DFT results

- V2BO4 (#227): GGA-PBE max. atomic moment 0.97 Bohr magnetons, μ_0M 0.00 T, abs((N_↑ − N_↓)/(N_↑ + N_↓)) at E_F 0.0 %, energy of the lowest non-ferromagnetic order relative to the ferromagnetic state -32 meV per magnetic atom
- P2NCl7 (C2/c): r2SCAN+D4 net spin moment 0.0 μB/atom
- LaPdAuInSn (#129): r²SCAN calculated energy band gap 0.0 eV
- Cs7Fe3O8 (#1): r2SCAN+rVV10 net spin moment 0.3 μB/atom
- Ba2HfSe4 (#64): r2SCAN+D3 calculated energy band gap 1.0 eV
- NaGa2PTe2 (#38): HSEsol enthalpy of formation -0.5 eV/atom
- Ni3In2 (P63/mmc): BEEF-vdW enthalpy of formation -0.1 eV/atom
- A15 W3Si (Pm-3n): r²SCAN ρ 16.22 g/cm³, energy relative to competing phases 62 meV atom⁻¹, cohesive energy E_c 7.20 eV/atom, DOS(E_F) 0.38 per eV per atom [measured: density 16.2 g/cm³ (X-ray)]
- plumbous iodide (#227): GGA-PBE mean atomic volume 48 Å³/atom [measured: PbI2 (R-3m): volume 41.84 Å³/atom (diffraction)]
- NaTaN2 (R-3m): r2SCAN+rVV10 net spin moment 0.0 μB/atom
- NiTcF6 (#163): r2SCAN+U ferromagnetic stabilization energy at fixed geometry -23.3 meV per magnetic atom, change in ferromagnetic stabilization energy per 1% increase in volume 2.26 meV per magnetic atom, ratio of magnetic moment magnitudes, parallel to antiparallel spin order 1.02, volume expansion with ferromagnetically aligned spins relative to antiferromagnetically aligned spins 1.16 %, magnitude of the change in the energy difference between parallel and antiparallel spin configurations on 1% volume expansion 2.26 meV per magnetic atom, absolute volumetric strain at which the two magnetic states would have equal energy 9.3 %
- MnCoIrGe (#216), transition: Curie: PBE force theorem, mean field mean-field T_C from force-theorem exchange parameters 1127 K
- sodium vanadium trioxide (#15), spin polarisation off: r²SCAN enthalpy of formation -2.4 eV/atom [measured: NaVO3 (monoclinic, C2/c): formation enthalpy -1191.6 kJ/mol (298 K)]
- CuAgZn2 (#225): r²SCAN net spin moment 0.0 μB/atom
- NaAg2SI (#42): HSE calculated energy band gap 1.2 eV
- NiGeTe (#166): r2SCAN+rVV10 mean atomic volume 19 Å³/atom
- Ba2Mn2CoAs2O2 (I4/mmm): HSE calculated smallest valence-to-conduction band separation at the same k-point 1.43 eV
- HgF2 (Pnma): r²SCAN enthalpy of formation -1.5 eV/atom [measured: HgF2 (fluorite (C1), Fm-3m): formation enthalpy -422.6 kJ/mol (298.15 K)]
- Lu2Co3Ir (P63/mmc): r²SCAN enthalpy of formation -0.4 eV/atom
- bismuth cuprate (#14): r²SCAN max. atomic moment 0.62 Bohr magnetons, μ_0M 0.00 T, energy of the lowest non-ferromagnetic order relative to the ferromagnetic state -18.6 meV per magnetic atom [measured: Bi2CuO4 (P4/ncc): ordered moment 0.85 μB (for Cu, by neutron diffraction)]
- TiCuSi2 (#129): r²SCAN mean atomic volume 14 Å³/atom
- Hf3Ni2PtSn3 (#44): r²SCAN incompressibility 142 GPa
- LiYSe2 (#166): r²SCAN mean atomic volume 23 Å³/atom
- TlLuTa2O8 (#5): DD-r2SCANH with spin-orbit coupling offset of the lowest direct gap above the band gap computed with DD-r²SCANH 0.00 eV
- Na11HgMo4F22 (#1): r2SCAN+U ρ 3.74 g/cm³, energy relative to competing phases 63 meV atom⁻¹
- RbMnFeF6 (F-43m): r2SCAN+U max. atomic moment 4.23 Bohr magnetons, μ_0M 0.00 T, energy of the lowest non-ferromagnetic order relative to the ferromagnetic state -117 meV per magnetic atom
- Y3Ag4Ge4 (#71): r²SCAN ρ 7.42 g/cm³, energy relative to competing phases 15 meV atom⁻¹, cohesive energy E_c 4.15 eV/atom, DOS(E_F) 0.21 per eV per atom
- LuHf2TaO8 (#1): r²SCAN r2SCAN electronic dielectric constant 4.62
- SrMn7O12 (Im-3): r²SCAN ρ 5.45 g/cm³, energy relative to competing phases -14 meV atom⁻¹, cohesive energy E_c 5.15 eV/atom, DOS(E_F) 0.13 per eV per atom
- NbS4 (#12), spin polarisation off: HSEsol mean atomic volume 25 Å³/atom
- ordered BiI0.5Br0.5 (#12): r2SCAN+rVV10 enthalpy of formation -0.4 eV/atom
- YFe2AsF4 (#12): r2SCAN+U enthalpy of formation -2.5 eV/atom